Simulation summary

At the DFT-PBEsol level, Ni₃Fe (I4/mmm) shows a lattice constant a of 3.485 Å, a lattice constant c of 6.976 Å, a density of 9.093 g/cm³ and a mean distance to the nearest neighbour of 2.464 Å. At the DFT-PBE level, Hg₄SSeTe₂ (P3m1) (uniaxial [0001] strain of +2.4%) shows an energy relative to the unstrained cell of 2.979 meV/atom and a uniaxial stress, positive in tension of 1.238 GPa. At the DFT-r2SCAN level, Pb2HfTiO6 (I4mm) (-2% biaxial strain in the (100) plane) shows a mean electron effective mass of 0.50 m_e. According to EAM (force field), Mg2Pb (Fm-3m) (-3% uniaxial strain along [001]) has an energy relative to the unstrained cell of -0.309 meV/atom and a uniaxial stress, positive in tension of 0.087 GPa. According to PET-OMAD-S+D3(BJ) (machine-learned potential), YInGa₂N₄ (R3m) has a formation energy of -0.54 eV/atom. At the PET-MAD-S 1.6+D3(BJ) (machine-learned potential) level, TiSn3S6Se2 (Cm) (+1.2% biaxial strain in the (001) plane) shows an energy relative to the unstrained cell of 2.113 meV/atom and a mean in-plane stress, positive in tension of 1.200 GPa. According to PET-OMAD-S (machine-learned potential), SbZn₃ (Pm3̄m) has a bulk modulus of 85 GPa. At the PBE+U level, Cr₃CoO₆ (Pc) shows a largest spin moment on one atom of 2.940 μB. At the DFT-r2SCAN level, LiCuS (P6₃/mmc) (biaxial ε_∥ = +2%, (0001) plane) shows a mean electron effective mass of 0.20 m_e. According to PET-OMat-S (machine-learned potential), dipotassium disulfide (KS) (P6̄2m) has a volume of 31.5 Å³/atom. At the DFT-PBEsol level, FeCoNi₂ (Pmm2) (biaxial ε_∥ = +1.6%, (010) plane) shows a density of states within about 0.4 eV of the Fermi level of 0.860 states/eV per atom, a spin polarisation near the Fermi level of -50.57 %, a largest spin moment on one atom of 2.770 μB and a mean in-plane stress, positive in tension of 4.286 GPa. According to PET-OMat-S+D3(BJ) (machine-learned potential), WSSe (P3̄m1) has a volume of 18.8 Å³/atom. At the rev-vdW-DF2 level, CdAl₂SnO₆ (P3̄m1) shows an elastic constant C44 of 59.09 GPa and a Poisson's ratio (Hill average) of 0.284. At the DFT-PBE level, ScGa₂AlN₄ (Pm) shows a mean distance from the Sc site to its 4 nearest neighbours of 2.077 Å. According to DFT (LDA), NiAs-type NiBi (P63/mmc) (-2% uniaxial strain along [0001]) has a volume of 18.3 Å³/atom. At the PET-OMat-S (machine-learned potential) level, CsCl-type nickel monoaluminide shows a formation energy of -0.66 eV/atom. Experimentally, NiAl (Pm-3m) has a formation enthalpy of -118 kJ/mol, or -0.611 eV/atom. At the vdW-DF-cx level, inverse perovskite Ba₃PbO shows a longitudinal speed of sound in a polycrystal of 3.459 km/s, a transverse speed of sound in a polycrystal of 2.066 km/s and an elastic Debye temperature of 214.0 K. At the rev-vdW-DF2 level, MoReSn2S8 (P3m1) (+1.2% uniaxial strain along [11-20]) shows a density of states within about 0.4 eV of the Fermi level of 0.232 states/eV per atom. At the DFT-PBE level, PbZn2PSb (P4mm) (at 2 GPa) shows a density of states within about 0.2 eV of the Fermi level of 0.401 states/eV per atom. At the PBE+D4 level, ordered ZnS₀.₄Te₀.₆ (R3m) shows a calculated smallest direct gap of 0.358 eV. At the r²SCAN+rVV10 level, PbGe₃ (P4̄m2) (in the SnGe₃ lattice) shows an elastic constant C44 of 40.58 GPa, a Poisson's ratio (Hill average) of 0.292, a longitudinal speed of sound in a polycrystal of 4.059 km/s, a transverse speed of sound in a polycrystal of 2.200 km/s and an elastic Debye temperature of 248.4 K. At the PBEsol0 level, Sc₂Ge₂Se₂S₃ (P3m1) (biaxial ε_∥ = -0.5%, (0001) plane) (remark: doubtful: it includes the strain energy of another functional's geometry) shows an energy relative to the unstrained cell of -3.029 meV/atom. According to DFT-PBE, zinc-blende Si₀.₅Ge₀.₅ (F4̄3m) (remark: without LO-TO splitting) has a highest zone-center phonon frequency of 401 cm-1. In the lab, Si0.5Ge0.5 (diamond-type random alloy, Fd-3m) shows a highest zone-centre phonon of 490 cm⁻¹ (film, 300 K, Raman scattering). At the DFT (LDA) level, 3R-molybdenum disulphide (R3m) shows a calculated band gap of 0.69 eV. At the rigid-ion Morse (force field) level, Sr₂CaO₃ (P3̄m1) (biaxial ε_∥ = +1.2%, (0001) plane) shows a lowest optical phonon at the zone centre (negative if imaginary) of 109.1 cm⁻¹. According to DFT-r2SCAN, InGa₂N₃ (Imm2) has a bulk modulus of 175 GPa. According to DFT (LDA), NiRu₃Si₈ (Pm3̄m) has a formation energy of -0.36 eV/atom. At the DFT-PBE level, scandium aluminate (ScAlO₃) (Pm3̄m) shows a mean electron effective mass of 0.63 m_e. According to DFT (LDA), Nb2S5 (I4/mmm) has a volume of 33.2 Å³/atom. At the DFT-PBEsol level, AlVSe₄ (I4̄) (biaxial ε_∥ = +2.4%, (001) plane) shows a lattice constant a of 5.584 Å, a lattice constant c of 9.949 Å, a density of 4.215 g/cm³, a mean distance to the nearest neighbour of 2.304 Å, a shortest distance from Se to its first shell of neighbours of 2.282 Å and a longest distance from Se to its first shell of neighbours of 2.413 Å. According to DFT (LDA), BaSrHf₂O₆ (P4/mmm) (remark: doubtful) has a hole mass (harmonic mean over directions) of 1.174 m_e. At the DFT (LDA) level, CoNi₃Si₈ (Pmmm) (+2.25% shear deformation between [001] and [100]) shows an energy relative to the unstrained cell of 0.537 meV/atom and a shear stress of 0.696 GPa.